{"compound": "tetragonal RhCoAl2", "space_group": "P4/mmm, tetragonal", "method": "PET-OMat-S (machine-learned potential)", "C44 [GPa]": 118.2, "isotropic Poisson ratio (VRH)": 0.271}
{"compound": "Y2SSe2", "space_group": "P-6m2", "method": "MACE-MPA-0 (machine-learned potential)", "C44 [GPa]": 6.99, "isotropic Poisson ratio (VRH)": 0.353, "longitudinal wave velocity of the polycrystalline aggregate [km/s]": 4.114, "transverse sound velocity v_t of the polycrystalline aggregate [km/s]": 1.963, "Debye temperature from elastic constants [K]": 210.7}
{"compound": "rhombohedral Cd2MgZnSn4O12", "space_group": "R3, rhombohedral", "method": "MACE-MPA-0 (machine-learned potential)", "C44 [GPa]": 28.67, "highest phonon frequency at q = 0 for the cell used in the calculation [cm^-1]": 599.4, "isotropic Poisson ratio (VRH)": 0.346, "longitudinal wave velocity of the polycrystalline aggregate [km/s]": 5.486, "transverse sound velocity v_t of the polycrystalline aggregate [km/s]": 2.663, "Debye temperature from elastic constants [K]": 383.1}
{"compound": "hexagonal Ni2PAs", "space_group": "P-6m2, hexagonal", "method": "PET-OMat-S (machine-learned potential)", "C44 [GPa]": 54.93}
{"compound": "rhombohedral InGaSSe", "space_group": "R3m, rhombohedral", "method": "PET-OMAD-S+D3(BJ) (machine-learned potential)", "C44 [GPa]": 6.32, "isotropic Poisson ratio (VRH)": 0.332}
{"compound": "trigonal Au3CuSn4", "space_group": "P-3m1, trigonal", "method": "MACE-MPA-0 (machine-learned potential)", "C44 [GPa]": 19.60}
{"compound": "trigonal MgZnSe2", "space_group": "P3m1, trigonal", "method": "PET-OMAD-S (machine-learned potential)", "C44 [GPa]": 14.37, "isotropic Poisson ratio (VRH)": 0.350, "longitudinal wave velocity of the polycrystalline aggregate [km/s]": 4.259, "transverse sound velocity v_t of the polycrystalline aggregate [km/s]": 2.047, "Debye temperature from elastic constants [K]": 236.8}
{"compound": "trigonal Ge3C", "space_group": "P3m1, trigonal", "method": "PET-OMat-S (machine-learned potential)", "C44 [GPa]": 47.39}
{"compound": "trigonal InGaSb2", "space_group": "P3m1, trigonal", "method": "DFT (PBEsol)", "remark": "doubtful", "C44 [GPa]": 19.37, "isotropic Poisson ratio (VRH)": 0.278, "Vickers hardness (empirical model) [GPa]": 3.622, "longitudinal wave velocity of the polycrystalline aggregate [km/s]": 3.721, "transverse sound velocity v_t of the polycrystalline aggregate [km/s]": 2.065, "Debye temperature from elastic constants [K]": 216.6}
{"compound": "rhombohedral MnFeCo6Si8", "space_group": "R3, rhombohedral", "method": "PET-OMat-S (machine-learned potential)", "C44 [GPa]": 116.2, "highest phonon frequency at q = 0 for the cell used in the calculation [cm^-1]": 456.4, "FeCo3Si4–MnCo3Si4 mixing energy (R3 endmembers as reference) [meV per atom]": 0.422, "isotropic Poisson ratio (VRH)": 0.270, "longitudinal wave velocity of the polycrystalline aggregate [km/s]": 7.499, "transverse sound velocity v_t of the polycrystalline aggregate [km/s]": 4.208}
{"compound": "hexagonal FePtNi2", "space_group": "P-6m2, hexagonal", "method": "SevenNet-l3i5 (machine-learned potential)", "C44 [GPa]": 73.41, "isotropic Poisson ratio (VRH)": 0.321, "longitudinal wave velocity of the polycrystalline aggregate [km/s]": 4.526, "transverse sound velocity v_t of the polycrystalline aggregate [km/s]": 2.325, "Debye temperature from elastic constants [K]": 333.2}
{"compound": "tetragonal RuNiAl2", "space_group": "P4/mmm, tetragonal", "method": "SevenNet-l3i5 (machine-learned potential)", "C44 [GPa]": 32.24}
{"compound": "TiWCr2C2", "space_group": "P4mm", "method": "MACE-MPA-0 (machine-learned potential)", "C44 [GPa]": 121.9, "isotropic Poisson ratio (VRH)": 0.282, "longitudinal wave velocity of the polycrystalline aggregate [km/s]": 7.175, "transverse sound velocity v_t of the polycrystalline aggregate [km/s]": 3.953, "Debye temperature from elastic constants [K]": 592.7}
{"compound": "tetragonal NiPb3P4", "space_group": "I-42m, tetragonal", "method": "MACE-MPA-0 (machine-learned potential)", "C44 [GPa]": 6.85}
{"compound": "2H-Si", "method": "r2SCAN meta-GGA", "C44 [GPa]": 54.17, "isotropic Poisson ratio (VRH)": 0.215, "longitudinal wave velocity of the polycrystalline aggregate [km/s]": 9.021, "transverse sound velocity v_t of the polycrystalline aggregate [km/s]": 5.434, "Debye temperature from elastic constants [K]": 657.9, "measured": "Si (Fd-3m): Poisson's ratio 0.223, longitudinal speed of sound 8.43 km/s (approximate), transverse speed of sound 5.32 km/s (298 K, quasi-isotropic); Si (cubic, Fd-3m): Debye temperature 645 K (single crystal)"}
{"compound": "fcc Co", "method": "r2SCAN meta-GGA", "C44 [GPa]": 171.6, "largest atomic spin magnetic moment [μB]": 1.939, "isotropic Poisson ratio (VRH)": 0.284, "longitudinal wave velocity of the polycrystalline aggregate [km/s]": 6.317, "transverse sound velocity v_t of the polycrystalline aggregate [km/s]": 3.469, "Debye temperature from elastic constants [K]": 520.5, "measured": "C44 92 GPa (298 K), Poisson's ratio 0.337 (β (fcc), 298 K), Debye temperature 410 K (cubic); Co (P63/mmc): longitudinal speed of sound 5.732 km/s, transverse speed of sound 3.1 km/s (293 K); Co (cubic close-packed (fcc), nanocrystalline, Fm-3m): ordered moment 1.8 μB (film, 21.6 nm, for Co, 300 K, SQUID magnetometry)"}
{"compound": "Cu6PtNi", "space_group": "P-6m2", "method": "EAM (force field)", "C44 [GPa]": 42.47, "highest phonon frequency at q = 0 for the cell used in the calculation [cm^-1]": 281.5, "isotropic Poisson ratio (VRH)": 0.324, "longitudinal wave velocity of the polycrystalline aggregate [km/s]": 4.402, "transverse sound velocity v_t of the polycrystalline aggregate [km/s]": 2.244, "Debye temperature from elastic constants [K]": 330.2}
{"compound": "rhombohedral Au2InSnBi2", "space_group": "R3m, rhombohedral", "method": "SevenNet-0 (machine-learned potential)", "C44 [GPa]": 9.16, "isotropic Poisson ratio (VRH)": 0.429, "longitudinal wave velocity of the polycrystalline aggregate [km/s]": 2.567, "transverse sound velocity v_t of the polycrystalline aggregate [km/s]": 0.903, "Debye temperature from elastic constants [K]": 100.6}
{"compound": "trigonal CdZn2TeSe2", "space_group": "P3m1, trigonal", "method": "Stillinger-Weber (force field)", "C44 [GPa]": 28.59, "highest phonon frequency at q = 0 for the cell used in the calculation [cm^-1]": 309.3, "CdZn2Se3–CdZn2Te3 mixing energy (P3m1 endmembers as reference) [meV per atom]": 2.091}
{"compound": "trigonal Cs3ScV2O8", "space_group": "P-3m1, trigonal", "method": "CHGNet 0.3.0 (machine-learned potential)", "C44 [GPa]": 10.83, "isotropic Poisson ratio (VRH)": 0.318, "longitudinal wave velocity of the polycrystalline aggregate [km/s]": 3.783, "transverse sound velocity v_t of the polycrystalline aggregate [km/s]": 1.956, "Debye temperature from elastic constants [K]": 245.0}
{"compound": "tetragonal Fe2NiNO", "space_group": "I4mm, tetragonal", "method": "PET-OMat-S (machine-learned potential)", "remark": "doubtful: it relaxed to a cell whose proportions differ from the given one's by over 8%", "C44 [GPa]": 51.23}
{"compound": "InAlPAs", "space_group": "P3m1", "method": "PET-OMat-S (machine-learned potential)", "C44 [GPa]": 27.93, "isotropic Poisson ratio (VRH)": 0.275, "longitudinal wave velocity of the polycrystalline aggregate [km/s]": 5.047, "transverse sound velocity v_t of the polycrystalline aggregate [km/s]": 2.813, "Debye temperature from elastic constants [K]": 319.3}
{"compound": "Co2NiCu", "space_group": "I4/mmm", "method": "SevenNet-l3i5 (machine-learned potential)", "C44 [GPa]": 122.6, "isotropic Poisson ratio (VRH)": 0.344, "longitudinal wave velocity of the polycrystalline aggregate [km/s]": 6.260, "transverse sound velocity v_t of the polycrystalline aggregate [km/s]": 3.051, "Debye temperature from elastic constants [K]": 457.4}
{"compound": "hexagonal Mn2SbBi", "space_group": "P-6m2, hexagonal", "method": "SevenNet-0 (machine-learned potential)", "C44 [GPa]": 35.14}
{"compound": "In4GaAs5", "space_group": "R3m", "method": "MACE-MPA-0+D3(BJ) (machine-learned potential)", "C44 [GPa]": 18.59, "isotropic Poisson ratio (VRH)": 0.337, "Vickers hardness (empirical model) [GPa]": 3.191, "longitudinal wave velocity of the polycrystalline aggregate [km/s]": 3.976, "transverse sound velocity v_t of the polycrystalline aggregate [km/s]": 1.972, "Debye temperature from elastic constants [K]": 218.0}
{"compound": "In5P3As2", "space_group": "R3m", "method": "PET-OMat-S (machine-learned potential)", "C44 [GPa]": 25.60, "isotropic Poisson ratio (VRH)": 0.270, "Vickers hardness (empirical model) [GPa]": 4.364, "longitudinal wave velocity of the polycrystalline aggregate [km/s]": 4.330, "transverse sound velocity v_t of the polycrystalline aggregate [km/s]": 2.430, "Debye temperature from elastic constants [K]": 266.0}
{"compound": "hexagonal TiNb3C2N2", "space_group": "P-6m2, hexagonal", "method": "PET-OMat-S (machine-learned potential)", "C44 [GPa]": 68.40}
{"compound": "tetragonal ZnAlInSe4", "space_group": "I-4, tetragonal", "method": "r2SCAN meta-GGA", "C44 [GPa]": 28.96, "highest phonon frequency at q = 0 for the cell used in the calculation [cm^-1]": 361.9, "ZnIn2Se4–ZnAl2Se4 mixing energy (I-4 endmembers as reference) [meV per atom]": 2.620, "isotropic Poisson ratio (VRH)": 0.263, "longitudinal wave velocity of the polycrystalline aggregate [km/s]": 3.821, "transverse sound velocity v_t of the polycrystalline aggregate [km/s]": 2.167}
{"compound": "tetragonal HgCdTe2", "space_group": "P-4m2, tetragonal", "method": "PET-OMat-S (machine-learned potential)", "C44 [GPa]": 19.36, "isotropic Poisson ratio (VRH)": 0.320, "longitudinal wave velocity of the polycrystalline aggregate [km/s]": 2.814, "transverse sound velocity v_t of the polycrystalline aggregate [km/s]": 1.447, "Debye temperature from elastic constants [K]": 145.2}
{"compound": "RhCo2", "space_group": "P-3m1", "method": "SevenNet-0 (machine-learned potential)", "C44 [GPa]": 52.88, "isotropic Poisson ratio (VRH)": 0.356, "longitudinal wave velocity of the polycrystalline aggregate [km/s]": 5.473, "transverse sound velocity v_t of the polycrystalline aggregate [km/s]": 2.587, "Debye temperature from elastic constants [K]": 378.8}
{"compound": "rhombohedral FePdSi4", "space_group": "R-3m, rhombohedral", "method": "SevenNet-l3i5 (machine-learned potential)", "C44 [GPa]": 37.46, "isotropic Poisson ratio (VRH)": 0.440, "longitudinal wave velocity of the polycrystalline aggregate [km/s]": 5.499, "transverse sound velocity v_t of the polycrystalline aggregate [km/s]": 1.805, "Debye temperature from elastic constants [K]": 252.3}
{"compound": "trigonal Al3GaN2P2", "space_group": "P3m1, trigonal", "method": "DFT (PBEsol)", "C44 [GPa]": 48.47, "highest phonon frequency at q = 0 for the cell used in the calculation [cm^-1]": 684.0}